Calculated properties

PET-MAD-S 1.6 (machine-learned potential) run on Ga₂Y [P6/mmm] finished: shear modulus (Hill average) = 46.27 GPa, Young's modulus (Hill average) = 115.0 GPa, elastic constant C11 = 165.2 GPa, elastic constant C12 = 52.54 GPa, elastic constant C13 = 49.61 GPa, elastic constant C33 = 80.47 GPa
LDA run on SnSi₂Ge₃ [I-4m2] finished: shear modulus (Hill average) = 48.06 GPa, Young's modulus (Hill average) = 118.7 GPa, elastic constant C11 = 146.6 GPa, elastic constant C12 = 25.90 GPa, elastic constant C13 = 50.85 GPa, elastic constant C33 = 122.4 GPa
GFN1-xTB (tight binding) run on molybdenite (molybdenum(IV) sulfide) [P6₃/mmc], at 1 GPa (remark: doubtful: it relaxed to a cell whose proportions differ from the given one's by over 8%) finished: shear modulus (Hill average) = 26.50 GPa, Young's modulus (Hill average) = 69.19 GPa, elastic constant C11 = 154.6 GPa, elastic constant C12 = 45.93 GPa, elastic constant C13 = 14.93 GPa [measured: MoS2 (P63/mmc) at ambient pressure: Young's modulus = 330 GPa (suspended thin sheets, average), C11 = 238 GPa (from neutron phonon dispersion), C13 = 23 GPa]
PET-MAD-S 1.6 (machine-learned potential) run on Sc2Ga [P63/mmc] finished: shear modulus (Hill average) = 47.31 GPa, Young's modulus (Hill average) = 117.8 GPa, elastic constant C11 = 147.7 GPa, elastic constant C12 = 66.31 GPa, elastic constant C13 = 35.98 GPa, elastic constant C33 = 128.5 GPa
PBE run on AlScSi₂O₇ [C2] finished: shear modulus (Hill average) = 75.21 GPa, Young's modulus (Hill average) = 196.0 GPa, Poisson's ratio (Hill average) = 0.303, longitudinal speed of sound in a polycrystal = 8.874 km/s, transverse speed of sound in a polycrystal = 4.719 km/s
PET-OMat-S (machine-learned potential) run on PtCo₃Fe₄ [P4/mmm] finished: shear modulus (Hill average) = 49.90 GPa, Young's modulus (Hill average) = 136.1 GPa, elastic constant C11 = 183.6 GPa, elastic constant C12 = 158.6 GPa, elastic constant C13 = 159.1 GPa, elastic constant C33 = 183.1 GPa
MACE-MPA-0+D3(BJ) (machine-learned potential) run on Sn₃SrBa₂O₉ [Cmmm] finished: shear modulus (Hill average) = 86.39 GPa, Young's modulus (Hill average) = 215.4 GPa, Poisson's ratio (Hill average) = 0.247, longitudinal speed of sound in a polycrystal = 6.164 km/s, transverse speed of sound in a polycrystal = 3.574 km/s, elastic Debye temperature = 488.6 K
PET-MAD-S 1.6 (machine-learned potential) run on vacancy-ordered double perovskite Cs2WCl6 [Fm-3m] finished: shear modulus (Hill average) = 7.68 GPa, Young's modulus (Hill average) = 19.22 GPa, elastic constant C11 = 20.13 GPa, elastic constant C12 = 9.27 GPa, elastic constant C44 = 9.69 GPa, Poisson's ratio (Hill average) = 0.252
PET-OMat-S (machine-learned potential) run on iron [Fm-3m] finished: shear modulus (Hill average) = 99.93 GPa, Young's modulus (Hill average) = 229.5 GPa, elastic constant C11 = 168.7 GPa, elastic constant C12 = 78.71 GPa, elastic constant C44 = 169.1 GPa [measured: Fe (Im-3m): Young's modulus = 210 GPa (99% Fe); Fe (bcc, Im-3m): shear modulus = 81.6 GPa]
MACE-MPA-0 (machine-learned potential) run on ReWS₆ [P4/m] finished: shear modulus (Hill average) = 24.31 GPa, Young's modulus (Hill average) = 66.69 GPa, elastic constant C11 = 152.5 GPa, elastic constant C12 = 60.05 GPa, elastic constant C13 = 33.84 GPa, elastic constant C33 = 221.0 GPa
PBEsol run on ordered CuGa₀.₅Al₀.₅O₂ [P-3m1] finished: shear modulus (Hill average) = 70.59 GPa, Young's modulus (Hill average) = 186.6 GPa, elastic constant C11 = 267.9 GPa, elastic constant C12 = 82.53 GPa, elastic constant C13 = 102.6 GPa
SevenNet-0 (machine-learned potential) run on AuAlSeTe [R3m] finished: shear modulus (Hill average) = 9.85 GPa, Young's modulus (Hill average) = 27.55 GPa, elastic constant C11 = 81.53 GPa, elastic constant C12 = 57.84 GPa, elastic constant C13 = 27.45 GPa, elastic constant C33 = 48.78 GPa